First-principles data

We ran PBEsol on Nb3TaVN5 (Cm) and found that its mean atomic volume is 10 Å³/atom.

We ran PBEsol on TaB2 (I41/amd) and found that its mean atomic volume is 9 Å³/atom. As measured, TaB2 (P6/mmm) has a volume of 8.98 Å³/atom (diffraction).

We ran SevenNet-0 (machine-learned potential) on CaHfN2 (R-3m) and found that its mean atomic volume is 13 Å³/atom.

When Hf2TaMoGe2 (Pmc21) is calculated with PBEsol, the mean atomic volume is 17 Å³/atom.

When Ti6Cu4In5Pb (Amm2) is calculated with HISS, the mean atomic volume is 17 Å³/atom.

We ran PBEsol on BaTeSe (Imm2) and found that its mean atomic volume is 34 Å³/atom.

We ran r2SCAN on Hf4VN4 (I4/m) and found that its mean atomic volume is 12 Å³/atom.

When Fe5Sn (C2/m) is calculated with PET-OMat-S (machine-learned potential), the mean atomic volume is 13 Å³/atom.

We ran PBEsol on Ta3Fe8Sn (R3m) and found that its mean atomic volume is 13 Å³/atom.

We ran PBEsol on ErTiGe (P4/nmm) and found that its mean atomic volume is 20 Å³/atom. Experimentally, it has a volume of 20.22 Å³/atom (diffraction).

When corundum-type V2O3 (R-3c) is calculated with CHGNet 0.3.0 (machine-learned potential), the mean atomic volume is 11 Å³/atom. Experiment gives V2O3 (R-3c) a volume of 9.91 Å³/atom (diffraction).

We ran r2SCAN on Mg3IrCu (Cmcm) and found that its mean atomic volume is 16 Å³/atom.

When Nb4VTl (Amm2) is calculated with r2SCAN, the mean atomic volume is 18 Å³/atom.

When MoNi8 (I4/mmm) is calculated with PBEsol, the mean atomic volume is 11 Å³/atom.

When InSb3Te6 (Pm) is calculated with r²SCAN+D3(BJ), the mean atomic volume is 32 Å³/atom.

When HfTa2Ge2 (P4/mbm) is calculated with MACE-MPA-0 (machine-learned potential), the mean atomic volume is 17 Å³/atom.

When Cu4ICl3 (P-43m) is calculated with GFN1-xTB (tight binding), the mean atomic volume is 23 Å³/atom.

When Nb4NiPt (P2/m) is calculated with HSE06, the mean atomic volume is 16 Å³/atom.

We ran PBEsol on rhombohedral LaNiO3 and found that its mean atomic volume is 11 Å³/atom. In experiments on it, the volume is 11.25 Å³/atom (diffraction).

When half-Heusler ErAuSn (F-43m) is calculated with PBEsol, the mean atomic volume is 25 Å³/atom. In experiments on it, the volume is 24.02 Å³/atom (diffraction).

When FePd2Cu (I4/mmm) is calculated with PET-OMat-S (machine-learned potential), the mean atomic volume is 14 Å³/atom.

When TlNO2 (P3121) is calculated with MACE-MPA-0 (machine-learned potential), the mean atomic volume is 18 Å³/atom.

We ran LDA on CoTeI (Pmmn) and found that its mean atomic volume is 25 Å³/atom.

We ran HSE06+D3 on SrBiSe2F (P4/nmm) and found that its mean atomic volume is 25 Å³/atom.

When ZnCdO2 (Cm) is calculated with r2SCAN, the mean atomic volume is 14 Å³/atom.

When Ta2MoFe (Fm-3m) is calculated with r2SCAN, the mean atomic volume is 15 Å³/atom.

We ran r2SCAN on YNbN2 (P63/mmc) and found that its mean atomic volume is 12 Å³/atom.

When Zr2ScIr6Co3 (C2/m) is calculated with PET-OMat-S (machine-learned potential), the mean atomic volume is 15 Å³/atom.

When PtNiAl3 (P3m1) is calculated with PET-OMat-S (machine-learned potential), the mean atomic volume is 15 Å³/atom.

We ran PBEsol on HgZn4SSe4 (F222) and found that its mean atomic volume is 23 Å³/atom.

We ran r2SCAN on Rh5Ge2Si (Pbam) and found that its mean atomic volume is 14 Å³/atom.

When La3Cu4Al3In (R3m) is calculated with PET-OMat-S (machine-learned potential), the mean atomic volume is 21 Å³/atom.